At the DFT (LDA) level, aluminium arsenide (at a pressure of 2 GPa) (remark: without LO-TO splitting) shows a highest zone-center phonon frequency of 371 cm⁻¹. As measured, AlAs (zinc blende, F-43m) at ambient pressure has a highest zone-centre phonon of 363 cm⁻¹ (Raman).
According to PET-OMat-S (machine-learned potential), CsCl-type RuSi [Pm-3m] (remark: without LO-TO splitting) has a highest zone-center phonon frequency of 230 cm⁻¹.
At the Stillinger-Weber (force field) level, Hg₆SSe₄Te [P3m1, trigonal] (remark: without LO-TO splitting) shows a highest zone-center phonon frequency of 331 cm⁻¹.
According to MACE-MPA-0 (machine-learned potential), YLuAl2O6 [I-42m] (remark: without LO-TO splitting) has a highest zone-center phonon frequency of 788 cm⁻¹.
At the DFT (PBE) level, Li3AgO3 [P42/mnm] (remark: without LO-TO splitting) shows a highest zone-center phonon frequency of 586 cm⁻¹.
According to DFT (PBEsol), ordered CuI₀.₂₅Cl₀.₇₅ [P4̄3m, cubic] (biaxially strained by -2% in the (111) plane) (remark: without LO-TO splitting) has a highest zone-center phonon frequency of 248 cm⁻¹.
At the PBE+D3(BJ) level, β-InSe [P63/mmc] (+1.6% biaxial strain in the (0001) plane) (remark: without LO-TO splitting) shows a highest zone-center phonon frequency of 217 cm⁻¹. Experiment gives unstrained InSe (P63/mmc) a highest zone-centre phonon of 226.7 cm⁻¹ (single crystal, Raman).
According to PET-OMat-S (machine-learned potential), LaCu₂ [P6/mmm, hexagonal] (at a pressure of 1 GPa) (remark: without LO-TO splitting) has a highest zone-center phonon frequency of 181 cm⁻¹.
At the PET-MAD-S 1.6 (machine-learned potential) level, ordered MgS₀.₂₅Se₀.₂₅Te₀.₅ [Cm, monoclinic] (remark: without LO-TO splitting) shows a highest zone-center phonon frequency of 337 cm⁻¹.
At the rev-vdW-DF2 level, 2H-WSSe (biaxially strained by +2% in the (0001) plane) (remark: without LO-TO splitting) shows a highest zone-center phonon frequency of 401 cm⁻¹. In the lab, WSSe (P3m1) shows a highest zone-centre phonon of 422 cm⁻¹ (film, 1 layer, 10 K, Raman).
At the SevenNet-l3i5 (machine-learned potential) level, ZrWAl6 [C2/m] (remark: without LO-TO splitting) shows a highest zone-center phonon frequency of 328 cm⁻¹.
According to DFT (PBEsol), a 2D sheet of SnPtSe₄ (biaxially strained in plane by +1%) (remark: without LO-TO splitting) has a highest zone-center phonon frequency of 234 cm⁻¹.